Computed values

* orthorhombic MnFe$_2$Co$_4$Ni$_5$ (Pmmm, no. 47), at 4 GPa: PBEsol calculated energy gap 0.00 eV
* tetragonal RuNiTi$_2$ (P4/mmm, no. 123): PBE calculated energy gap 0.00 eV
* trigonal InGaAlN$_3$ (P3m1, no. 156), biaxially strained by +0.75% in the (0001) plane: r2SCAN calculated energy gap 0.91 eV
* monoclinic ordered PdNiSi$_{0.5}$Ge$_{1.5}$ (Pm, no. 6), biaxially strained by -1.5% in the (001) plane: PBEsol calculated energy gap 0.00 eV
* trigonal Al$_3$PAs$_2$ (P3m1, no. 156), lattice parameters set to Ga$_3$PAs$_2$ values: B3LYP calculated energy gap 2.77 eV
* trigonal ordered Ge$_{0.25}$Si$_{0.75}$ (P3m1, no. 156), ε_[0001] = -1.6%, uniaxial: PBEsol calculated energy gap 0.19 eV
* half-Heusler ScPtSb (F-43m, no. 216): r2SCAN calculated energy gap 0.75 eV
* MgSnO2 (P4mm): PBE+D3(BJ) calculated energy gap 1.46 eV
* rhombohedral ordered Hf$_{0.5}$Zr$_{0.5}$Se$_2$ (R-3m, no. 166): PBE calculated energy gap 0.00 eV
* monoclinic Ca$_2$Si$_2$AsP$_2$Cl$_3$ (Cm, no. 8), lattice parameters set to Ca$_2$Si$_2$AsP$_2$Br$_3$ values: r²SCANh (remark: doubtful: the step to a band edge, which was taken from another method's bands, may not hold here) calculated energy gap 0.77 eV
* tetragonal LuTaO$_4$ (P-4m2, no. 115), at 9 GPa: GW (G0W0@PBE) (remark: doubtful) calculated energy gap 2.23 eV
* rhombohedral KBe$_2$BO$_3$F$_2$ (R-3c, no. 167): PBEsol calculated energy gap 6.17 eV; vs experiment: KBe2BO3F2 (R32): optical gap = 8.43 eV (UV absorption edge)
* orthorhombic ordered In$_{0.5}$Ga$_{0.5}$P$_{0.5}$As$_{0.5}$ (I2$_1$2$_1$2$_1$, no. 24), ε_[010] = -1.5%, uniaxial: PBE calculated energy gap 0.21 eV
* tetragonal CuGaO$_2$ (P4mm, no. 99): HSEsol calculated energy gap 0.00 eV; vs experiment: CuGaO2 (delafossite): optical gap = 3.6 eV (direct absorption edge)
* trigonal In$_3$P$_2$As (P3m1, no. 156): HSE06 calculated energy gap 0.53 eV
* orthorhombic SrRuO$_3$, +2.4% (100) biaxial strain, out-of-plane dimension fixed: TPSS calculated energy gap 0.00 eV; vs experiment: unstrained SrRuO3 (Pnma): band gap = 0 eV (a metal, no gap)
* rhombohedral ordered ZnGa$_{0.5}$In$_{1.5}$O$_4$ (R-3m, no. 166), +2.4% (0001) biaxial strain, out-of-plane dimension fixed: LDA calculated energy gap 1.07 eV
* Mo2Se3Te (P3m1), P3m1 order with 6% unlike pairs: HSE06@PBE calculated energy gap 1.00 eV; vs experiment: Mo2Se3Te (alloy, P63/mmc): optical gap = 1.42 eV (1 layer, photoluminescence peak)
* zinc-blende SnS: LDA calculated energy gap 0.00 eV; vs experiment: SnS (orthorhombic, Pnma): band gap = 1.08 eV (single crystal, 300 K, indirect, optical absorption)
* NaLiBa6N2 (P-6m2), +1% biaxial strain in the (0001) plane: RPBE calculated energy gap 0.00 eV
* LiNbO2S (Cc), +0.75% biaxial strain in the (001) plane: HSE06@PBE calculated energy gap 1.81 eV
* ZrSSe, sheet: PBE calculated energy gap 0.73 eV
* tetragonal CsAuCl$_3$ perovskite (I4/mmm, no. 139): PBEsol+D3 calculated energy gap 0.71 eV
* Na3BrI2 (P-3m1): TASK calculated energy gap 6.53 eV
* monoclinic ordered Zr$_{0.5}$Ti$_{0.5}$O$_2$ (Pc, no. 7), biaxially strained by -3.6% in the (010) plane: HSE06 calculated energy gap 4.31 eV; vs experiment: unstrained Zr0.5Ti0.5O2 (alloy, Pbcn): band gap = 3.65 eV (diffuse reflectance at room temperature)
* orthorhombic CoPd$_3$Ge$_2$ (Amm2, no. 38): PBEsol calculated energy gap 0.00 eV
* hexagonal AlB$_3$N$_4$ (P-6m2, no. 187): PBE+D3(BJ) calculated energy gap 2.43 eV
* hexagonal-diamond Ge, +1.5% (0001) biaxial strain, out-of-plane dimension fixed: r2SCAN calculated energy gap 0.00 eV
* ordered Zr$_{0.5}$Ti$_{1.5}$Te$_2$P, two-dimensional crystal, +3% equibiaxial in-plane strain: PW91 calculated energy gap 0.00 eV
* orthorhombic TlGaTi$_2$S$_6$ (Pmm2, no. 25): HSE03 calculated energy gap 0.78 eV
* monoclinic ordered Ta$_{0.5}$Nb$_{0.5}$P (C2, no. 5): PBEsol calculated energy gap 0.00 eV
* Ga2TeSe (R3m), +2.25% uniaxial strain along [1-100], other dimensions held: PBE0@PBE (remark: doubtful: the step to a band edge, which was taken from another method's bands, may not hold here) calculated energy gap 0.90 eV; vs experiment: GaTe0.5Se0.5 (alloy, monoclinic, C2/m): band gap = 1.8 eV (nanostructure, photoluminescence)